Calculated properties

compound & symmetry & system & functional & remark & maximum zone-center phonon frequency (no LO-TO splitting) [1/cm] & expt. \\
\hline
cubic Ta$_4$GeC$_3$ & No. 215 & - & PET-MAD-S 1.6 (machine-learned potential) & without LO-TO splitting & 699 & - \\
hexagonal WN & No. 186 & (0001) plane strained biaxially by -2.4% & PET-MAD-S 1.6 (machine-learned potential) & without LO-TO splitting & 712 & - \\
tetragonal AgPt$_2$YO$_4$ & No. 139 & - & MACE-MPA-0 (machine-learned potential) & without LO-TO splitting & 632 & - \\
monoclinic CoAuAg$_6$In$_4$ & No. 8 & - & PET-OMat-S (machine-learned potential) & without LO-TO splitting & 160 & - \\
B1 CsI & - & (001) plane strained biaxially by +3% & DFT (PBE) & without LO-TO splitting & 59 & unstrained CsI (Pm-3m): highest zone-centre phonon 63.71 cm⁻¹ (measured phonon dispersion) \\
tetragonal Al$_5$Co$_2$MnNi$_2$ & No. 123 & - & MACE-MPA-0 (machine-learned potential) & without LO-TO splitting & 347 & - \\
NaCl-type HfC & - & - & DFT (PBEsol) & without LO-TO splitting & 461 & - \\
zinc-blende GaAs & - & [110]–[001] shear strain: +2.25% & GFN1-xTB (tight binding) & without LO-TO splitting & 218 & unstrained GaAs (F-43m): highest zone-centre phonon 268.2 cm⁻¹ (far-infrared ellipsometry) \\
Ru3Rh & Pm-3m & +2% biaxial strain in the (110) plane & DFT (PBE) & without LO-TO splitting & 189 & - \\
CdZnSe2 & R3m & - & Stillinger-Weber (force field) & without LO-TO splitting & 318 & - \\
trigonal Ge$_{11}$Si & No. 156 & - & DFT (PBE) & without LO-TO splitting & 370 & - \\
orthorhombic PtMo$_3$Te$_8$ & No. 25 & - & rVV10 & without LO-TO splitting & 264 & - \\
tetragonal CaCdO$_2$ & No. 123 & - & MACE-MPA-0 (machine-learned potential) & without LO-TO splitting & 582 & - \\
trigonal Hf$_2$TaC$_3$ & No. 164 & - & SevenNet-l3i5 (machine-learned potential) & without LO-TO splitting & 624 & - \\
InAlN2 & P3m1 & +0.5% biaxial strain in the (0001) plane & DFT (PBE) & without LO-TO splitting & 684 & - \\
trigonal CdPbSSe & No. 156 & same cell size and shape as CdHgSSe & DFT (PBE) & without LO-TO splitting & 305 & - \\